Computed values

| crystal | symmetry | case | lab value | method | remark | result |
|---|---|---|---|---|---|---|
| SnPtS4 | #74 | neutral S(Pt) center, 24 atoms/cell | - | SCAN | - | calculated largest Eg near the Fermi energy 1.039 eV; calculated energy gap between occupied and unoccupied states 1.039 eV |
| HfTa3C4 | Pm-3m | N substituting for C (next to 6 Ta), 1 in 16 | - | LDA | doubtful: it includes the strain energy of another functional's geometry | substitution energy E_sub -1.97 eV |
| NbBiCl | #156 | - | - | PBE+D3(BJ) | - | average volume per atom 22.7 A^3/atom |
| GeBi2Se2Te2 | #166 | - | - | PBEsol | without LO-TO splitting | highest Γ-point phonon frequency 162 cm-1 |
| Au3Zn | Pm-3m | (111) surface, 9.3 Å film | - | LDA | doubtful: the k-mesh, or the interpolation on it, may be too coarse | DOS within ~0.2 eV of EF 0.249 states/eV per atom |
| vacancy-ordered double perovskite Cs2WCl6(110) | - | film 7.2 angstroms in thickness | - | vdW-DF-C09 | - | work function φ 4.01 eV |
| Li | Im-3m | - | band gap = 0 eV (bcc, a metal, no gap) | r2SCAN | - | calculated E_gap 0.00 eV |
| SnGe | P3m1 | - | - | PBEsol | - | unit-cell parameter a 4.314 angstrom; c 10.73 angstrom |
| NiAs | - | film, in (10-10) orientation,, around 9 angstroms thick, outermost arsenic swapped out for phosphorus | - | PBEsol | - | work function φ 5.25 eV |
| delta-WN | #187 | - | formation enthalpy = -24.5 kJ/mol (δ, WC-type, 298 K) | PBEsol | - | E_form -0.30 eV atom⁻¹ |
| TiOBr | #59 | 2D sheet, layer number N = 1 | - | vdW-DF-C09 | - | work function φ 4.67 eV |
| AlInO3 | #161 | - | - | SevenNet-l3i5 (machine-learned potential) | - | bulk elastic modulus 167 GPa |
| Ti | Fm-3m | (001) surface, 8.2 Å film | Ti (P63/mmc): work function = 4.3 eV (approximate value) | LDA | - | work function φ 4.09 eV |
| NaYS2 | #166 | - | NaYS2 (R-3m): band gap = 4.01 eV (doped, band edge in photoluminescence excitation) | HSE06@PBE | - | calculated E_gap 3.37 eV |
| HfO2(100) | #137 | film 8.9 angstroms in thickness | bulk HfO2 (P21/c): band gap = 5.9 eV | HSE06@PBE | - | calculated E_gap 4.90 eV |
| CsTlClI(110) | #99 | film 10.5 angstroms in thickness | - | PBEsol | - | ionization potential (IP) 4.96 eV |
| ordered Hf1.5Zr0.5NbN3 | #156 | O(N) center (site 2 of 6), 1-in-18 replacement | - | PBE | - | DOS within ~0.4 eV of EF 0.349 states/eV per atom |
| TeSe(100) | #5 | film 22.3 angstroms in thickness | - | MS2 | - | CBM depth below vacuum 4.81 eV |
| WO3 | #63 | neutral V(W) center, W-rich limit, 32-atom supercell | - | r2SCAN | - | formation energy E_f 14.36 eV |
| alpha-PbO | - | 2D sheet, 2-layer stack | - | PBE0@PBE | - | ionization potential (IP) 5.39 eV |
| Cr | #229 | - | volume = 11.99 Å³/atom (diffraction) | PBEsol | doubtful | average volume per atom 11.1 A^3/atom |
| ZrTe2 | #164 | 2D sheet, layer number N = 1 | - | MACE-MPA-0 (machine-learned potential) | doubtful: it includes the strain energy of another functional's geometry | E_form -0.89 eV atom⁻¹ |
| Na2CdCl4 | #55 | - | - | PBE+D3 | - | average volume per atom 23.9 A^3/atom |
| GeO2 | C2221 | (110) surface, 4.4 Å film | bulk GeO2 (rutile, P42/mnm): band gap = 4.68 eV (10 K, optical absorption) | HSE06@PBE | - | calculated E_gap 5.35 eV |